DFT results

VZr2N3 (Immm) | PBEsol | net moment 0.2 μB/atom
Pb3La5S (P63/mcm), Bi_Pb center, substituted fraction x = 1/12 | r²SCAN | substitution energy -0.6 eV
Ni6MgGe6 (P6/mmm) | r²SCAN | energy of formation -0.2 eV/atom
Zn3Ag2Au6 (C2/m), (100) surface plane, slab thickness = 9.2 Å | PET-OMat-S (machine-learned potential) | surface energy 0.9 J/m2
Fe6ScGe4 (R-3m), Sb_Ge center (10-fold site), substituted fraction x = 1/16 | PBEsol (remark: not the ground state) | substitution energy 1.0 eV
Pt3Mo (Pmmm), (110) surface plane, slab thickness = 9.0 Å | EAM (force field) | surface energy 2.1 J/m2
Mg5Bi (P-62m), (10-10) surface, 19.2 Å film | r²SCAN | mean distance to the nearest neighbour 3.123 Å | distance between the film's outermost nuclei 17.50 Å | shortest distance between two atoms 3.032 Å
silver aluminate, film, in (100) orientation,, thickness ≈ 11 Å, Au substituted for the outermost Ag | PBEsol | electron affinity 4.4 eV
Ga12FeMn (Amm2), Si_Ga center (next to 1 Fe and 10 Ga), substituted fraction x = 1/24 | HSE06 (remark: doubtful: it includes the strain energy of another functional's geometry) | substitution energy 0.7 eV
BiSn3Cu2Au2 (P3m1), (11-20) surface plane, slab thickness = 4.3 Å | LDA | work function 4.5 eV
Ni5Ge, film, in (100) orientation,, thickness ≈ 11 Å, Co substituted for the outermost Ni | PBEsol | net moment 0.5 μB/atom
Zr4Sc (C2/m), Ti_Zr center, substituted fraction x = 1/24 | PBEsol | substitution energy 0.2 eV
BiSnIn (P3m1), (11-20) surface plane, slab thickness = 8.5 Å | HSE12s | theoretical band gap 0.0 eV
m-lanthanum vanadate | HSE06 | theoretical widest gap near the Fermi level 5.277 eV | theoretical gap between filled and empty levels 5.277 eV; vs experimental value: band gap = 3.5 eV (monoclinic monazite, powder)
ordered AgTe0.5S0.5 (Cmc21) | r²SCAN | lattice constant a 4.545 Å | lattice constant b 10.39 Å | lattice constant c 8.431 Å | density 6.261 g/cm³ | mean distance to the nearest neighbour 2.544 Å | shortest distance between two atoms 2.535 Å
Pb4Na2Rb2Sb3As (Cm) | PBEsol | transverse speed of sound in a polycrystal 1.345 km/s | elastic Debye temperature 137.0 K
Co3FeSi2 (C2/m) | PBEsol | volume 11 Å³/atom
CdHg5S2Se2Te2 (C2) | LDA (remark: doubtful: it includes the strain energy of another functional's geometry) | energy of mixing from Cd3SSeTe and Hg3SSeTe in the Imm2 structure -6.946 meV/atom
LiMgCl2Br (P21/m) | DD-r2SCANH | theoretical widest gap near the Fermi level 8.049 eV | theoretical gap between filled and empty levels 8.049 eV
PbF3, (001) film, about 9 Å thick | LDA | electron affinity 6.3 eV
Ti2Cu4Ag4SeS7 (Cm), middle pair | HSE06 | theoretical widest gap near the Fermi level 2.457 eV | theoretical gap between filled and empty levels 2.457 eV | interaction energy of the pair (negative for attraction) -0.019 eV
Sn2InPd2Au (P-3m1) | PET-OMat-S (machine-learned potential) | volume 20 Å³/atom
ordered Sn0.375Si0.125Ge0.5 (Amm2), neutral Ge_Si center, simulation box of 32 atoms | PBEsol | density of states within about 0.4 eV of the Fermi level 0.114 states/eV per atom
Tl3ClBr2 (Immm), (001) surface plane, slab thickness = 13.7 Å | HSE06 | ionization energy 6.1 eV
Ge2C (I-4m2), N_C center, doped with 25% nitrogen | vdW-DF3-opt1 | density of states within about 0.4 eV of the Fermi level 0.181 states/eV per atom
Sc2C3N6 (C2/m) | r²SCAN | elastic Debye temperature 671.9 K
RuPtNiAl3 (P4mm) | r²SCAN | lattice constant a 3.031 Å | lattice constant c 8.573 Å
Mg2ScSbO6 (R3), neutral Sb-on-Mg antisite (site 2 of 2), 40-atom cell, from the pure elements | HSE06 (remark: doubtful: it includes the strain energy of another functional's geometry) | defect formation energy 8.0 eV
ZnLaAs2 (P4/nmm), (100) surface plane, slab thickness = 4.1 Å | r²SCAN (remark: doubtful) | density of states within about 0.2 eV of the Fermi level 0.567 states/eV per atom
HfPtS2Se2 (P-3m1), neutral Hf-on-Pt antisite, 24-atom cell | evGW0@r2SCAN | theoretical widest gap near the Fermi level 1.179 eV | theoretical gap between filled and empty levels 1.179 eV
Pb5Se2Te3 (Immm), (100) surface, 6.7 Å film | HISS (remark: doubtful: the cells may differ in a second way, such as a distortion that only some of them made, so their differences needn't come from the stated change) | theoretical smallest direct gap 0.903 eV
MnFeNiGa (F-43m), (110) surface, 6.0 Å film | r²SCAN | density of states within about 0.2 eV of the Fermi level 0.706 states/eV per atom | spin polarisation near the Fermi level -38.06 % | largest spin moment on one atom 3.706 μB